Computed values

Calculations on hexagonal Cu₃Ag (No. 194) with GGA-PBEsol yield a cell volume per atom of 12.7 Å³/atom.
In experiments on unstrained CaMgC2O6 (R-3), the volume is 10.67 Å³/atom (diffraction). Calculations on dolomite CaMgC₂O₆ (+1.6% [11-20] uniaxial strain) with rev-vdW-DF2 yield a cell volume per atom of 11.0 Å³/atom.
With GGA-PBEsol, we obtain for orthorhombic MgLa₂Co₂ (No. 65) (-1.2% [001] uniaxial strain) a cell volume per atom of 22.7 Å³/atom.
In experiments on TaNO (P21/c) at ambient pressure, the volume is 10.66 Å³/atom (diffraction). With GGA-PBEsol, we obtain for beta-TaNO (at p = 10 GPa) a cell volume per atom of 10.2 Å³/atom.